First-principles data

GFN1-xTB (tight binding) run on Si finished: volume per atom = 22.0 Å³/atom; vs experiment: volume = 20.02 Å³/atom (298 K, diffraction)
PBE run on ClTl (No. 225), (001) surface plane, 9.8-Å-thick slab finished: electron affinity (EA) = 2.70 eV
LDA run on NbWSe4 (Cm) (remark: doubtful: it includes the strain energy of another functional's geometry) finished: heat of formation = -0.74 eV/atom
PBE run on MoO₆W (No. 99) (remark: doubtful) finished: c-axis length = 4.064 angstrom